Calculated properties

When tetragonal V<sub>2</sub>RuFe(110) surface in P4/mmm (film thickness 4.1 Å) is calculated with PBE (remark: doubtful), the work function Φ is 4.2 eV.
When hcp Ag(11-20) surface in P6<sub>3</sub>/mmc (film thickness 8.6 Å) is calculated with PBE, the D(E) averaged from about 0.2 eV below to about 0.2 eV above E<sub>F</sub> is 0.263 states/eV per atom.
When cubic SrZrO<sub>3</sub> in Pm-3m is calculated with rigid-ion Morse (force field), the bulk modulus B<sub>0</sub> is 182 GPa. Measurements on SrZrO3 (Pnma) find a bulk modulus of 157 GPa (powder, quoted from McKnight et al. and Knight and Bull).
We ran PBE+D3(BJ) on a neutral K-on-Rb antisite in RbKSn2O3 in R-3m (under +1% of biaxial strain in the (0001) plane (on the ordered crystal's own axes), 28-atom cell, from the pure elements) and found that its E<sub>form</sub> is -0.1 eV.
When a 2D sheet of tetragonal CuSe in P4/nmm (4 layers thick) is calculated with PBE+D3(BJ), the mean nearest-neighbor separation is 2.426 Å, the vertical height h between the lowest and highest atoms is 18.98 Å and the avg. interlayer spacing is 5.275 Å.
We ran HSE06 on the (010) surface of ScCu2InO4 in C2/m (4.8 Å film) and found that its ionisation energy is 4.9 eV.
We ran PBEsol on monoclinic Li<sub>2</sub>TaNbO<sub>6</sub> in C2 and found that its theoretical density is 5.363 g/cc, its mean nearest-neighbor separation is 1.978 Å, its lattice constant a is 5.038 Å, its cell length b is 9.585 Å, its c-axis lattice parameter is 5.040 Å and its conventional-cell β is 102.5 degrees.
When CuAu-ordered AlGaN<sub>2</sub> is calculated with SevenNet-0+D3(BJ) (machine-learned potential), the cell volume per atom is 11 Å³ per atom.